BiCd$_2$Br [P3m1] / DFT (PBEsol) / volume 35.1 Å³/atom
wurtzite cadmium sulphide, +1% equibiaxial strain in (10$\bar{1}$0) / vdW-DF-cx / volume 25.5 Å³/atom; vs experiment: unstrained CdS (P63mc): volume = 25.12 Å³/atom (diffraction)
ordered Si$_{0.5}$Ge$_{0.5}$ [P3m1], external pressure of 3 GPa / DFT (PBE) / volume 21.3 Å³/atom
Ca6Y2Co4O15 [C2] / PBE+U / volume 14.1 Å³/atom
Co$_7$Mo$_3$Nb$_2$Ta [R3m] / DFT (r2SCAN) (remark: doubtful) / volume 13.4 Å³/atom
ordered InP$_{0.6}$Sb$_{0.4}$ [Cm] / r2SCAN+rVV10 / volume 28.9 Å³/atom
ZnBa$_2$TeO$_6$ [Fm$\bar{3}$m], -2% equibiaxial strain in (001) / PET-OMAD-S (machine-learned potential) / volume 13.4 Å³/atom
ordered PdAl$_{0.75}$Ga$_{0.25}$ [R3] / DFT (r2SCAN) / volume 14.5 Å³/atom
MoSiC2 [P3m1], at 4 GPa / DFT (PBEsol) / volume 11.2 Å³/atom
NiRu$_5$Ge$_3$Si$_3$ [Imm2], +0.8% [010] uniaxial strain / DFT (r2SCAN) / volume 12.9 Å³/atom
Ag$_8$YCs [C2/m] / DFT (PBE) / volume 28.2 Å³/atom
ordered W$_{0.25}$Mo$_{0.75}$Se$_2$ [Imm2] / GFN1-xTB (tight binding) / volume 19.7 Å³/atom
beta-germanium(IV) nitride, +1.5% [1$\bar{1}$00] uniaxial strain / PET-MAD-S 1.6+D3(BJ) (machine-learned potential) / volume 12.3 Å³/atom
Cd$_3$PSb [Pmm2] / DFT (PBEsol) / volume 26.3 Å³/atom
ordered CuGa$_{0.5}$Al$_{0.5}$Te$_2$ [I$\bar{4}$], +1% equibiaxial strain in (001) / PET-OMat-S (machine-learned potential) / volume 28.3 Å³/atom
PbPN$_3$ [Amm2] / MACE-MPA-0 (machine-learned potential) / volume 15.2 Å³/atom
cubic aluminum arsenide, +1.5% equibiaxial strain in (001) / DFT (r2SCAN) / volume 23.3 Å³/atom; vs experiment: unstrained AlAs (F-43m): volume = 22.67 Å³/atom (diffraction)
ordered In$_{0.5}$Al$_{0.5}$N [P3m1] / DFT (PBE) / volume 13.3 Å³/atom
ordered Sn$_{0.125}$Ge$_{0.875}$ [P3m1] / GFN1-xTB (tight binding) / volume 25.2 Å³/atom
AlTaO4 [Cmc21], at 6 GPa / DFT (PBEsol) / volume 11.4 Å³/atom; vs experiment: AlTaO4 (C2/m) at ambient pressure: volume = 11.73 Å³/atom (diffraction)
wurtzite zinc(II) selenide / Stillinger-Weber (force field) / volume 22.8 Å³/atom; vs experiment: volume = 22.39 Å³/atom (diffraction)
ordered Sc$_{0.125}$In$_{0.5}$Al$_{0.375}$N [Pm] / DFT (PBEsol) / volume 13.4 Å³/atom
Pd$_2$KO$_3$ [R$\bar{3}$m], +1% equibiaxial strain in (0001) / PET-OMat-S (machine-learned potential) / volume 17.6 Å³/atom; vs experiment: unstrained Pd2KO3 (R-3m): volume = 16.66 Å³/atom (293 K, diffraction)
tungsten carbide [F$\bar{4}$3m] / DFT-LDA / volume 12.5 Å³/atom; vs experiment: WC (P-6m2): volume = 10.38 Å³/atom (diffraction)